crystal & symmetry & system & theory & remark & result & experiment \\
\hline
scandium aluminum oxide (ScAl3O6) & #8 & (100)-plane biaxial strain: +1.2% & CHGNet 0.3.0 (machine-learned potential) & - & energy relative to the unstrained cell 2.331 meV/atom; mean in-plane stress, positive in tension 2.925 GPa & - \\
InSbTe3 & - & free-standing 2D crystal & DFT-HSE06 & doubtful & electron affinity 4.35 eV & - \\
lithium cobalt fluoride (LiCoF4) & #14 & FM state & PBE+U & - & largest spin moment on one atom 3.208 μB & LiCoF4 (P21/c): ordered moment = 3.62 μB (for Co, 2 K, neutron powder diffraction) \\
w-boron nitride & - & uniaxially strained by +2.4% along [1-100] & GFN1-xTB (tight binding) & - & hole mass (harmonic mean over directions) 0.996 m_e; energy relative to the unstrained cell 8.893 meV/atom; uniaxial stress, positive in tension 19.83 GPa & - \\
Cd7SeSTe5 & #8 & lattice fixed to that of Hg7SeSTe5 & DFT (LDA) & - & calculated band gap 0.36 eV & - \\
GaSc6InN8 & C2/m & - & DFT-r2SCAN & doubtful: it includes the strain energy of another functional's geometry & formation energy -1.63 eV per atom & - \\
strontium zinc tin oxide (SrZnSn2O6) & #146 & - & PW91+U & - & mean electron effective mass 0.24 electron masses & - \\
cesium lithium indium bromide (Cs2LiInBr6) & #123 & ordered P4/mmm structure with 67% unlike-atom pairs & PET-MAD-S 1.6 (machine-learned potential) & - & volume 33.1 Å³ per atom & - \\
fluorite titanium dioxide & #225 & - & vdW-DF-cx & - & lowest optical phonon at the zone centre (negative if imaginary) 114.7 cm⁻¹ & - \\
HfSeTe & - & free-standing 2D crystal & DFT-r2SCAN & - & ionization potential 5.02 eV & - \\
Ge3C2 & Imm2 & - & GFN1-xTB (tight binding) & - & density of states within about 0.2 eV of the Fermi level 0.147 states/eV per atom & - \\
Sr2AgO4 & I4/mmm & +1.5% uniaxial strain along [100] & DFT-PBE & doubtful & density of states within about 0.2 eV of the Fermi level 0.192 states/eV per atom & - \\
LaPdGa6 & P4/mmm & -1.2% biaxial strain in the (110) plane & PET-OMAD-S (machine-learned potential) & - & energy relative to the unstrained cell 1.493 meV/atom; mean in-plane stress, positive in tension -1.071 GPa & - \\
lead hafnate & #38 & (100)-plane biaxial strain: +2.4% & DFT-PBEsol & - & calculated smallest direct gap 2.929 eV & unstrained PbHfO3 (perovskite, Pbam): band gap = 3.4 eV (optical measurement) \\
intermetallic ScCu2 & #139 & - & DFT-r2SCAN & - & lattice constant a 3.272 Å; lattice constant c 8.346 Å; density 6.394 g/cm³; mean distance to the nearest neighbour 2.659 Å & - \\
ZnCdSeTe & #160 & - & DFT-PBEsol & - & volume 22.5 Å³ per atom & - \\